Simulation summary

formula	space group	case	expt.	method	remark	result
lithium hexafluoromanganate(IV)	P42/mnm, No. 136	-	-	r²SCAN	-	maximum atom-resolved spin moment 2.779 μ_B
wurtzite aluminum phosphide	P63mc, No. 186	-	AlP (phase not stated): band gap 2.45 eV (approximate)	GW (G0W0@PBE)	-	calculated E_gap 2.76 eV
Fe-Co-Pd compound Fe2CoPd	P4/mmm, No. 123	-	-	EAM (force field)	-	lowest optical-branch frequency at the BZ center (negative for an imaginary mode) 150.6 1/cm
ordered Mg0.25Zn0.75O	P3m1, No. 156	-1.6% uniaxial deformation along [1-100]	-	rigid-ion Morse (force field)	-	cell volume per atom 11.7 Å3/atom
HfSnS4 (hafnium tin sulfide)	P-3m1, No. 164	-	-	PBE+D3(BJ)	-	C33 37.52 GPa; C44 10.86 GPa; Poisson's ratio (Voigt–Reuss–Hill average) 0.226
tantalum phosphide	I41md, No. 109	-	-	PBE	-	cell volume per atom 15.9 Å3/atom
As3 Cr2 Hg4 I3	Pm, No. 6	(100) biaxial strain, ε = +1.5%	-	PBEsol	-	a-axis length 7.470 Å; lattice parameter b 4.585 Å; c 10.68 Å; ρ_calc 6.868 g/cm^3; mean nearest-neighbour distance 2.577 Å; minimum first-shell coordination distance d_min of Hg 2.512 Å
ordered HgS0.75Te0.25	I-42m, No. 121	ordered Fmm2 structure	-	LDA	-	ΔHf -0.23 eV atom⁻¹
W-Ta compound W3Ta5	P2/m, No. 10	under +1.5% shear between [001] and [010]	-	PET-MAD-S 1.6 (machine-learned potential)	-	strain energy 0.543 meV/atom; shear stress σs 0.700 GPa
K3Re2OBr10	I4/mmm	-	-	MACE-MPA-0 (machine-learned potential)	-	B0 14 GPa
ordered Ge0.5Si0.5O2	C2221, No. 20	-1% uniaxial deformation along [001]	-	GLLB-SC	-	me* 0.58 mₑ
Ba-Zr-Au-Al compound BaZrAu4Al4	P4mm, No. 99	-	-	r²SCAN	-	electronic density of states near the Fermi level (within about 0.2 eV) 0.471 states/eV per atom
ordered ZnSe0.75Te0.25	-	2D sheet	-	PBEsol	-	calculated E_gap 1.61 eV
gallium telluride	-	2D sheet, lattice parameters set to GaSe values	-	PBE+D3	-	ionisation energy 4.45 eV
Ga2AlP3 (gallium aluminum phosphide)	P3m1, No. 156	-	-	PBE	-	B0 78 GPa
PbTiO2S	P4/mmm	-	-	PBE	-	B0 117 GPa
HfO2	P42/nmc	-	HfO2 (monoclinic, P21/c): band gap 5.7 eV	GW (G0W0@LDA)	-	calculated E_gap 6.45 eV
ordered Mg0.5Cd0.5WO3	Pmn21, No. 31	(010) biaxial strain, ε = -1.2%	-	PBEsol	-	d_max from Mg to its first coordination shell 2.465 Å; strain along the (010) plane normal 1.362 %
KLaHfO4 (potassium lanthanum hafnium oxide)	P4/nmm, No. 129	-	-	PBEsol	-	ΔHf -3.13 eV atom⁻¹
VCoNiSi3 (vanadium cobalt nickel silicide)	R3m, No. 160	-	-	PET-OMat-S (machine-learned potential)	without LO-TO splitting	top zone-centre optical mode 367 1/cm
Mn-Fe-Pt compound MnFePt6	I4/mmm, No. 139	-	-	PBEsol	-	net magnetic moment μ 0.00 μB/atom
SnSi5	P3m1	on the lattice of GeSi5	-	GFN1-xTB (tight binding)	-	C44 25.38 GPa; Poisson's ratio (Voigt–Reuss–Hill average) 0.353; vL (polycrystal) 6.701 km s⁻¹; transverse elastic wave velocity in the polycrystal 3.195 km s⁻¹; Debye temperature (elastic) 379.9 K
Fe3NiB4 (iron nickel boride)	Cm, No. 8	-	-	MACE-MPA-0 (machine-learned potential)	-	shear modulus (VRH average) 141.5 GPa; isotropic Young's modulus in the Voigt–Reuss–Hill (VRH) scheme 353.0 GPa
fcc nickel	-	-	volume 10.94 Å³/atom (293 K, diffraction)	PBE	-	cell volume per atom 10.9 Å3/atom
SC16 gallium arsenide	-	-	GaAs (cubic, F-43m): bulk modulus 75 GPa	PET-OMat-S+D3(BJ) (machine-learned potential)	-	B0 64 GPa
SnSiGe2	Fmm2	+3% biaxial strain in the (001) plane	-	PBEsol	-	a-axis length 4.251 Å; lattice parameter b 10.18 Å; c 9.995 Å; ρ_calc 4.484 g/cm^3; mean nearest-neighbour distance 2.480 Å; minimum first-shell coordination distance d_min of Si 2.444 Å
Nb1 Re1 S2 Te2	Pmn21, No. 31	(001) biaxial strain, ε = -1.2%	-	r2SCAN+D3(BJ)	-	electronic density of states near the Fermi level (within about 0.4 eV) 0.299 states/eV per atom; strain energy 4.075 meV/atom; ⟨σ∥⟩ (tension positive) -2.439 GPa
C2 Mo1 Si1	P3m1, No. 156	(0001) biaxial strain, ε = +0.8%	-	PBEsol	doubtful	electronic density of states near the Fermi level (within about 0.2 eV) 0.292 states/eV per atom
Au2In	I4/mmm	-	-	r²SCAN	-	electronic density of states near the Fermi level (within about 0.2 eV) 0.311 states/eV per atom
lithium hexafluorostannate	P-31m, No. 162	-	-	r²SCAN	-	calculated Eg^dir 6.372 eV
Cs2CdSe2O6	R-3m	-	-	LDA	-	total (electronic + ionic) dielectric constant 8.1
InGaAl2Sb4	P1	P1 order with 54% unlike pairs	-	r²SCAN	-	ρ_calc 4.905 g/cm^3; mean nearest-neighbour distance 2.683 Å; a-axis length 7.667 Å; lattice parameter b 8.856 Å; c 8.859 Å